C3H3O2Br (Cmc21): calculated and measured properties

Volume. Calculations give 11.59 Å³/atom with PBEsol+D4, 11.63 Å³/atom with rVV10, 12.25 Å³/atom with HSE06+D3, 11.56 Å³/atom with r²SCAN+rVV10, 11.88 Å³/atom with r²SCAN+D4, 11.6 Å³/atom with r²SCAN+D3(BJ) and 13.24 Å³/atom with MACE-MPA-0+D3(BJ) (machine-learned potential). In the lab it is 12.01 Å³/atom (100 K, diffraction).